Computed values

1. Re2Co21B6 in Fm-3m: PBE lattice constant a 10.42 Å; vs observed: a = 10.513 Å (diffraction)